Calculated properties

At the PET-OMAD-S (machine-learned potential) level, face-centered cubic iridium shows a Hill shear modulus of 260.1 GPa, a VRH-averaged elastic modulus E of 637.1 GPa, an elastic tensor component C11 of 675.3 GPa, an elastic tensor component C12 of 240.9 GPa, an elastic tensor component C44 of 293.4 GPa and a Poisson's ratio (Hill) of 0.225. As measured, it has a shear modulus of 210 GPa (fcc, 293 K), a Young's modulus of 528 GPa, a C11 of 600 GPa (fcc, 298 K, adiabatic), a C12 of 242 GPa (single crystal, 300 K), a C44 of 270 GPa (0 K) and a Poisson's ratio of 0.26 (fcc, 293 K).